First-principles data

1. GeLi<sub>2</sub>Zn [F-43m], with r2SCAN cell and atomic positions: G0W0 and the Wannier-Mott model, for the lowest exciton, which may be dark or indirect (remark: estimated for the indirect exciton, with the direct one at 1.49 eV, and with the binding by the Wannier–Mott model) calculated optical gap 0.43 eV
2. Gd3Ga5O12 [Ia-3d], on the r2SCAN structure: HISS calculated least direct gap 6.18 eV [experiment: band gap 5.7 eV (garnet, 298 K)]
3. AgGeYb [P-62m]: DFT-PBEsol spin moment of Yb 0.00 μB [experiment: ordered moment 1.62 μB (for Yb, neutron diffraction)]
4. antifluorite K<sub>2</sub>Se [Fm-3m]: B3LYP energy of formation -1.33 eV per atom [experiment: formation enthalpy -373 kJ/mol, or -1.29 eV/atom (CaF2 structure (C1), 298 K)]
5. BrCdHgS [Cmmm]: DFT-PBE volume 29.5 Å³ per atom
6. BaMgF4 [Cmc21]: PBE+D3 (remark: of the electrons alone, at long wavelengths) refractive index 1.52, birefringence 0.0328 [experiment: refractive index 1.4678 (at 532 nm, along c)]
7. zinc-blende ZnS [F-43m]: MS2 volume 19.5 Å³ per atom [experiment: volume 19.84 Å³/atom (diffraction)]
8. MgO [Fm-3m]: rev-vdW-DF2 longitudinal speed of sound 9.53 km/s, transverse speed of sound 5.95 km/s, Debye temperature 919 K [experiment: longitudinal speed of sound 9.7 km/s (rock salt, polycrystal), transverse speed of sound 6.03 km/s, Debye temperature 942 K (from elastic constants, from Voigt-Reuss-Hill speeds of measured elastic constants)]